Task: estimate the r²SCAN result for HfMo3C4 (Cmmm, no. 65).
Answer: energy of formation -0.2 eV/atom

Q: What does HSE06 give for Ga2Al5As2Sb5 (R3m, no. 160)?
A: The energy of formation is -0.3 eV/atom.

Q: What does LAK give for BeZn3Se4 (I-42m) (remark: doubtful: it includes the strain energy of another functional's geometry)?
A: The energy of formation is -0.9 eV/atom.

Q: What does LDA give for Ta2HfMoP4 (P3m1, no. 156)?
A: The energy of formation is -1.0 eV/atom.

Task: estimate the vdW-DF-cx result for Ta2HfVN4 (P4mm, no. 99) (remark: doubtful: it includes the strain energy of another functional's geometry).
Answer: energy of formation -1.3 eV/atom

Q: What does PBEsol give for stannite-type CZTS?
A: The energy of formation is -0.5 eV/atom.
Experimentally, Cu2ZnSnS4 (I-4) has a formation enthalpy of -468 kJ/mol (at 298 K, by reaction calorimetry from simple sulphides).

Task: estimate the LDA result for BeCu2Cl4 (I-42m, no. 121) (remark: doubtful: it includes the strain energy of another functional's geometry).
Answer: energy of formation -1.0 eV/atom

Q: What does PET-OMat-S (machine-learned potential) give for Ni7PdSi4 (I-42m)?
A: The energy of formation is -0.4 eV/atom.